DFT results

PBEsol predicts that MnCr$_{2}$O$_{4}$ (C2/m) has a magnetic moment of 0.14 μB per atom. Experimentally, MnCr2O4 (spinel, Fd-3m) has a saturation moment per atom of 0.171 μB (4 K).

LDA predicts that MnSnN$_{2}$ (P3m1) (under biaxial strain of +1.5% in the (0001) plane, other dimensions fixed) has a magnetic moment of 0.59 μB per atom.

HSEsol gives HfVTi$_{2}$O$_{8}$ (Cmm2) a magnetic moment of 0.08 μB per atom.

PBE+U gives SrLa$_{2}$NiO$_{5}$ (I4/mcm) a magnetic moment of 0.22 μB per atom.

r²SCAN gives CuFe (P-6m2) a magnetic moment of 1.40 μB per atom. Measurements on CuFe (alloy, Fm-3m) find a saturation moment per atom of 1.162 μB (0 K, saturation magnetization).

PBEsol gives Fe$_{2}$CoPd (P4/mmm) (keeping the Fe$_{2}$CoNi lattice) a magnetic moment of 1.88 μB per atom.

PBE gives HfZr$_{2}$VN$_{4}$ (Pmm2) (under uniaxial strain of +2.4% in the [010] direction) a magnetic moment of 0.18 μB per atom.

PBE+U gives Na$_{2}$ZnCr$_{2}$O$_{6}$ (Fdd2) a magnetic moment of 0.36 μB per atom.

PBE+U gives SrYNi$_{2}$O$_{5}$ (P4/mmm) a magnetic moment of 0.33 μB per atom.

SCAN gives V$_{2}$O$_{2}$Te (I4$_{1}$md) (pressure: 5 GPa) a magnetic moment of 0.59 μB per atom.

vdW-DF-cx predicts that TiVCl$_{6}$ (P$\bar{3}$1m) (under uniaxial strain of +1.6% in the [0001] direction) has a magnetic moment of 0.26 μB per atom.

revPBE gives MgNiO$_{2}$ (P3m1) a magnetic moment of 0.50 μB per atom.

LDA predicts that α-MoCl$_{3}$ ((001) plane strained biaxially by -3.6%) has a magnetic moment of 0.00 μB per atom.

PBEsol predicts that CoAu$_{3}$AgCd$_{3}$ (P4mm) (-2.4% axial strain along [001] at fixed cross-section) has a magnetic moment of 0.17 μB per atom.

r²SCAN predicts that Sr$_{2}$ZrRuO$_{6}$ (P4/mmm) (P4/mmm symmetry prior to optimization) has a magnetic moment of 0.21 μB per atom.

PBE gives Sr$_{2}$RhO$_{4}$ (I4/mmm) (pressure: 10 GPa) a magnetic moment of 0.08 μB per atom.

PBEsol predicts that NbCrN$_{2}$ (P$\bar{6}$m2) has a magnetic moment of 0.14 μB per atom.

PBE+U predicts that KMn$_{2}$Se$_{2}$O$_{10}$ (C2/m) has a magnetic moment of 0.47 μB per atom.

revTPSS gives Mn$_{3}$Sn (P6$_{3}$/mmc) (alternating spin-up and spin-down (0001) planes) a magnetic moment of 0.00 μB per atom.

r²SCAN predicts that Mn$_{2}$FeNi (P4/mmm) has a magnetic moment of 2.39 μB per atom.

PBEsol predicts that CaLaFeTiO6 (F-43m) has a magnetic moment of 0.10 μB per atom.

LDA gives H$_{2}$PbNi$_{2}$As$_{2}$O$_{10}$ (C2/m) (remark: not the ground state) a magnetic moment of 0.12 μB per atom.

PBE gives KCuCrN2 (P-4m2) a magnetic moment of 0.40 μB per atom.

PBEsol predicts that SrTi$_{3}$O$_{6}$ (R32) has a magnetic moment of 0.20 μB per atom.